DFT results

When BaZn2P2 (Pnma) is calculated with DFT-HSE06, the calculated min. direct gap is 0.89 eV and the calculated E_gap with SO coupling is 0.88 eV.
We ran DFT-HSE06 on BaPbO3 (Imma) and found that its calculated min. direct gap is 0.50 eV.
We ran DFT-HSE06 on Ti4SnO10 (P42/mnm) and found that its calculated min. direct gap is 3.46 eV.
We ran DFT-HSE06 on AcAs (Fm-3m) and found that its calculated min. direct gap is 0.70 eV.
When PbZrO3 (PZO) (I4/m) is calculated with DFT-HSE06, the calculated min. direct gap is 3.38 eV.
When NaLa(SO4)2 (sodium lanthanum sulfate) (P-1) is calculated with DFT-HSE06, the calculated min. direct gap is 7.44 eV, the D_calc is 3.85 g/cm3 and the decomposition energy (negative if stable) is -15 meV/atom.
We ran DFT-HSE06 on BiInO4 (Cmmm) and found that its calculated min. direct gap is 0.94 eV, its calculated E_gap with SO coupling is 0.99 eV and its D_calc is 8.12 g/cm3.
We ran DFT-HSE06 on alpha-sodium disilicate and found that its calculated min. direct gap is 6.60 eV.
We ran DFT-HSE06 on CsEuMo2O8 (Pccm) and found that its calculated min. direct gap is 3.16 eV.
We ran DFT-HSE06 on ZnC2O4 (zinc oxalate) (P2_1/c) and found that its calculated min. direct gap is 5.19 eV.
When Li3TlCl6 (R3) is calculated with DFT-HSE06, the calculated min. direct gap is 3.58 eV.
When NbSiO4 (I41/amd) is calculated with DFT-HSE06, the calculated min. direct gap is 2.58 eV.
When LaBi5O9 (Cm) is calculated with DFT-HSE06, the calculated min. direct gap is 2.13 eV and the calculated E_gap with SO coupling is 2.06 eV.
When Zn8InO5(BO3)2(OH)3 (C2) is calculated with r2SCANh, the calculated min. direct gap is 3.27 eV, the calculated E_gap with SO coupling is 3.21 eV, the D_calc is 4.19 g/cm3 and the decomposition energy (negative if stable) is 135 meV/atom.
When MgCr2F12 (R-3) is calculated with DFT-HSE06, the calculated min. direct gap is 2.65 eV.
Measurements on MgAl2S4 (Pnma) find an optical gap of 4.33 eV (at 13 K, by optical absorption, on a single crystal). When MgAl2S4 (P-3m1) is calculated with DFT-HSE06, the calculated min. direct gap is 3.18 eV.